DFT results

Compound & Space group & System & measured & Theory & Remark & Result \\
\hline
Ga3InN3Sb & P3m1 & +2% (0001) biaxial strain, out-of-plane dimension fixed & - & DFT (LDA) & - & density of states within about 0.2 eV of the Fermi level 0.159 states/eV per atom \\
Li2Nb2O3Te3 & R3 & - & - & DFT (PBE) & - & density of states within about 0.2 eV of the Fermi level 0.517 states/eV per atom \\
CuCo & P-6m2 & +1.6% (10-10) biaxial strain, out-of-plane dimension fixed & - & vdW-DF & - & density of states within about 0.2 eV of the Fermi level 0.987 states/eV per atom; mean Fermi velocity 3.284 10⁵ m/s; spin polarisation near the Fermi level -66.65 %; largest spin moment on one atom 1.613 μB \\
ZnGeAs2 & R3m & - & - & DFT (PBE) & - & density of states within about 0.2 eV of the Fermi level 0.158 states/eV per atom; mean Fermi velocity 4.669 10⁵ m/s \\
TiSSe & - & 2D form & - & GFN1-xTB (tight binding) & - & density of states within about 0.2 eV of the Fermi level 0.319 states/eV per atom \\
Hf4ZrCN4 & R3m & -1% biaxial strain in the (0001) plane & - & DFT (PBE) & - & density of states within about 0.2 eV of the Fermi level 0.306 states/eV per atom; energy relative to the unstrained cell 3.628 meV/atom; mean in-plane stress, positive in tension -4.790 GPa \\
Ge2Si & I4/mmm & - & - & PBE+SOC & - & density of states within about 0.2 eV of the Fermi level 0.432 states/eV per atom; mean Fermi velocity 11.98 10⁵ m/s \\
VTiSi4 & F222 & - & - & revPBE & - & density of states within about 0.2 eV of the Fermi level 0.337 states/eV per atom \\
ReSnS2Se2 & P3m1 & - & - & DFT (LDA) & - & density of states within about 0.2 eV of the Fermi level 0.524 states/eV per atom; spin polarisation near the Fermi level 31.69 %; largest spin moment on one atom 0.673 μB \\
ordered Sn0.5Si0.5Pb4 & Cm & - & - & PBEsol+D3(BJ) & - & density of states within about 0.2 eV of the Fermi level 0.215 states/eV per atom \\
Ni3PdGe4 & Pm & uniaxially strained by -2% along [100] & - & DFT (LDA) & - & density of states within about 0.2 eV of the Fermi level 0.328 states/eV per atom \\
Cu3Pt & P2/m & - & - & revPBE & - & density of states within about 0.2 eV of the Fermi level 0.393 states/eV per atom; mean Fermi velocity 6.343 10⁵ m/s \\
Li2InSn & Fm-3m & on the lattice of Li2InPb & - & DFT (r2SCAN) & doubtful & density of states within about 0.2 eV of the Fermi level 0.281 states/eV per atom; mean Fermi velocity 11.55 10⁵ m/s \\
CSi3 & R3m & - & - & DFT (PBE) & - & density of states within about 0.2 eV of the Fermi level 0.216 states/eV per atom; mean Fermi velocity 7.532 10⁵ m/s \\
RuNbO4 & Cmmm & +1% isotropic strain within the (010) plane & - & DFT (PBEsol) & - & density of states within about 0.2 eV of the Fermi level 0.699 states/eV per atom; energy relative to the unstrained cell 4.088 meV/atom; mean in-plane stress, positive in tension 6.215 GPa \\
rock-salt VN & - & - & - & DFT (PBEsol) & - & density of states within about 0.2 eV of the Fermi level 0.862 states/eV per atom \\
rhombohedral Ni3S2 & - & +1.2% isotropic strain within the (11-20) plane & - & DFT (LDA) & - & density of states within about 0.2 eV of the Fermi level 0.372 states/eV per atom; energy relative to the unstrained cell 2.856 meV/atom; mean in-plane stress, positive in tension 2.986 GPa \\
LaB6 & Pm-3m & -1% isotropic strain within the (111) plane & - & DFT (PBEsol) & - & density of states within about 0.2 eV of the Fermi level 0.130 states/eV per atom; energy relative to the unstrained cell 2.249 meV/atom; mean in-plane stress, positive in tension -3.427 GPa \\
TiVCN & P4/mmm & uniaxially strained by -1% along [001] & - & DFT (PBEsol) & - & density of states within about 0.2 eV of the Fermi level 0.525 states/eV per atom; mean Fermi velocity 4.993 10⁵ m/s; uniaxial stress, positive in tension -6.476 GPa \\
ZrSi & P63/mmc & +1.6% isotropic strain within the (0001) plane & - & DFT (PBEsol) & doubtful: the k-mesh, or the interpolation on it, may be too coarse & density of states within about 0.2 eV of the Fermi level 0.349 states/eV per atom; mean Fermi velocity 4.125 10⁵ m/s \\
TaTiO4 & Cmmm & in the unit cell of TiVO4 & - & DFT (r2SCAN) & - & density of states within about 0.2 eV of the Fermi level 0.494 states/eV per atom \\
ZrMo3C2N2 & P-3m1 & +1% biaxial strain in the (11-20) plane & - & DFT (r2SCAN) & - & density of states within about 0.2 eV of the Fermi level 0.390 states/eV per atom; energy relative to the unstrained cell 4.229 meV/atom; mean in-plane stress, positive in tension 5.947 GPa \\
alpha-Ti & P63/mmc & -2.4% (0001) biaxial strain, out-of-plane dimension fixed & - & DFT (PBEsol) & - & density of states within about 0.2 eV of the Fermi level 1.066 states/eV per atom; mean Fermi velocity 2.737 10⁵ m/s \\
ScYB2N4 & P2/m & - & - & DFT (LDA) & - & density of states within about 0.2 eV of the Fermi level 0.115 states/eV per atom \\
hexagonal close-packed Os & - & uniaxially strained by -2% along [11-20] & - & DFT (PBEsol) & - & density of states within about 0.2 eV of the Fermi level 0.573 states/eV per atom; mean Fermi velocity 8.026 10⁵ m/s; energy relative to the unstrained cell 12.48 meV/atom; uniaxial stress, positive in tension -14.74 GPa \\
TiTaZr2Si4 & Pm & uniaxially strained by +3% along [100] & - & revPBE & - & density of states within about 0.2 eV of the Fermi level 0.415 states/eV per atom \\
Mn2LaSi2 & I4/mmm & - & ordered moment = 2.4 μB (for Mn, 2 K, neutron diffraction) & WC & - & density of states within about 0.2 eV of the Fermi level 0.619 states/eV per atom; spin polarisation near the Fermi level -18.49 %; largest spin moment on one atom 1.925 μB \\
Ru6NbAl & P4/mmm & - & - & DFT (r2SCAN) & - & density of states within about 0.2 eV of the Fermi level 1.240 states/eV per atom \\
Ru2MoZrN2 & P4mm & pressurized to 8 GPa & - & SCAN & - & density of states within about 0.2 eV of the Fermi level 0.759 states/eV per atom \\
B2 HgLa & - & - & - & DFT (PBE) & - & density of states within about 0.2 eV of the Fermi level 1.465 states/eV per atom; mean Fermi velocity 3.146 10⁵ m/s \\
cubic perovskite FeSrO3 & Pm-3m & - & ordered moment = 2.7 μB (cubic perovskite, for Fe, 77 K, stoichiometric, helical order) & DFT (PBE) & - & density of states within about 0.2 eV of the Fermi level 0.227 states/eV per atom; spin polarisation near the Fermi level -29.37 %; largest spin moment on one atom 2.734 μB \\
VIn2CS & P-6m2 & - & - & BLYP & - & density of states within about 0.2 eV of the Fermi level 0.575 states/eV per atom; spin polarisation near the Fermi level 66.00 %; shear modulus (Hill average) 20.22 GPa; Young's modulus (Hill average) 54.29 GPa; elastic constant C11 99.04 GPa; elastic constant C12 52.85 GPa \\